- Rb2K2AgAuAs2 (Pm), on the lattice of Rb2K2AgAuP2: DFT-HSE06 calculated VBM–CBM gap 1.73 eV
- NiPbF6 (R-3): optB88-vdW total magnetic moment per atom 0.25 μ_B/atom
- V3ZrS3Se5 (Cm), on the lattice of Hf3ZrS3Se5: rev-vdW-DF2 average DOS within approximately ±0.4 eV of the Fermi level 0.681 states/eV per atom, spin polarisation near the Fermi level 80.90 %, maximum spin magnetic moment on a single atom 1.316 Bohr magnetons
- ordered Sr0.5Ca0.5P2 (C2), at 2 GPa: DFT-HSE06 calculated VBM–CBM gap 0.00 eV
- Zr2VCo2Cu (P1): DFT-HSE06 calculated VBM–CBM gap 0.00 eV
- Ba4Ni (Fdd2): DFT-r2SCAN lattice constant a 14.90 angstrom, cell parameter along the b axis 15.24 angstrom, length of lattice vector c 9.129 angstrom, ρ_calc 3.895 g/cm³, avg. NN distance rNN 3.065 angstrom, d_max from Ni to its first coordination shell 3.156 angstrom
- NbCo2Ag (Pm-3m): DFT-PBEsol transverse elastic wave velocity in the polycrystal 2.396 km s⁻¹, elastic-constant Debye temperature TD 337.6 K
- CrAl (Pm-3m): MACE-MPA-0 (machine-learned potential) bulk modulus B 118 GPa
- Ag2In4BiSbS4 (C222): DFT-PBEsol heat of formation -0.21 eV atom⁻¹
- Ge4Si7C (P3m1): r²SCAN+SOC heat of formation 0.22 eV atom⁻¹
- Cd2Fe2Ge2N (C2/m): MS-PBEl average DOS within approximately ±0.2 eV of the Fermi level 0.443 states/eV per atom
- mu-Nb6Co7 (R-3m), at 5 GPa: DFT-r2SCAN lattice constant a 4.831 angstrom, length of lattice vector c 25.55 angstrom, ρ_calc 9.357 g/cm³, avg. NN distance rNN 2.494 angstrom, shortest Co nearest-neighbour distance 2.374 angstrom, d_max from Co to its first coordination shell 2.911 angstrom
- L12 PdCu3: optB86b-vdW average DOS within approximately ±0.2 eV of the Fermi level 0.386 states/eV per atom, Fermi-surface average of vF 6.862 10⁵ m/s
- Ti2V3N5 (P-6m2): DFT-r2SCAN (remark: doubtful) heat of formation -1.46 eV atom⁻¹
- Cs4Ca2Cl4IBr3 (Amm2), +0.5% uniaxial strain along [010]: DFT-r2SCAN electron band mass 0.38 m0
- BaCaPd2Si2 (P4mm): MACE-MPA-0 (machine-learned potential) heat of formation -0.64 eV atom⁻¹
- HfMo3C2N2 (C2/m): DFT (LDA) average DOS within approximately ±0.2 eV of the Fermi level 0.264 states/eV per atom
- Ca2LiGa3Al4 (P-4m2): DFT-r2SCAN average DOS within approximately ±0.2 eV of the Fermi level 0.210 states/eV per atom, modulus of rigidity (Hill average) 42.67 GPa, isotropic Young's modulus in the Voigt–Reuss–Hill (VRH) scheme 103.0 GPa, second-order elastic constant C11 107.1 GPa, second-order elastic constant C12 35.48 GPa, second-order elastic constant C13 27.20 GPa
- ReAu3Cu (C2/c): DFT-HSE06 average DOS within approximately ±0.2 eV of the Fermi level 0.272 states/eV per atom, spin polarisation near the Fermi level 15.49 %, maximum spin magnetic moment on a single atom 2.353 Bohr magnetons
- As2SeTe2 (R-3m), on the lattice of Sc2SeTe2: rVV10 second-order elastic constant C33 35.94 GPa, second-order elastic constant C44 15.04 GPa, Poisson's ratio (Hill) 0.252
- Cs5AuO2Te (P4/mmm), -0.75% uniaxial strain along [001]: SCAN+rVV10 electron band mass 0.99 m0
- BaAg2Ge3 (P6/mmm): SevenNet-l3i5 (machine-learned potential) second-order elastic constant C44 1.93 GPa, Poisson's ratio (Hill) 0.461, aggregate compressional wave velocity VP 3.037 km s⁻¹, transverse elastic wave velocity in the polycrystal 0.819 km s⁻¹, elastic-constant Debye temperature TD 98.07 K
- Sn2PtS6 (C2/m): PET-OMat-S+D3(BJ) (machine-learned potential) (remark: without LO-TO splitting) highest optical phonon frequency at Γ 337 cm-1
- Ag2SnBi (P3m1): SevenNet-l3i5 (machine-learned potential) second-order elastic constant C11 49.06 GPa, second-order elastic constant C12 75.34 GPa, second-order elastic constant C13 47.56 GPa, second-order elastic constant C33 89.48 GPa, second-order elastic constant C44 17.92 GPa
- corundum-type Mg4Ta2O9 (P-3c1), -0.75% biaxial strain in the (0001) plane: DFT-PBEsol electron band mass 1.23 m0
- Ag2MnSnS4 (I-4): PET-OMat-S (machine-learned potential) heat of formation -0.37 eV atom⁻¹
- PbMgF4 (Cmcm): DFT-PBEsol heat of formation -2.89 eV atom⁻¹
- Ni3Cd (I4/mmm), spins ferromagnetic: BEEF-vdW average DOS within approximately ±0.4 eV of the Fermi level 1.205 states/eV per atom, spin polarisation near the Fermi level -37.04 %, maximum spin magnetic moment on a single atom 0.353 Bohr magnetons
- TaFe3 (Fm-3m): DFT-HSE06 (remark: doubtful) mean atomic volume 13.8 Å³ per atom
- AgAu7CuSn2 (Cm), -2.25% uniaxial strain along [100], other dimensions held: DFT-r2SCAN avg. NN distance rNN 2.705 angstrom, shortest Ag nearest-neighbour distance 2.780 angstrom, d_max from Ag to its first coordination shell 3.313 angstrom
- CaIn2SrCl6 (R3): DFT-HSE06 calculated VBM–CBM gap 4.68 eV
- NbS3-I (P-1), +4.5% shear strain between [100] and [010]: HSE06+D3 calculated VBM–CBM gap 1.18 eV [measured: unstrained NbS3 (P-1): band gap = 1.0 eV (photoconduction edge)]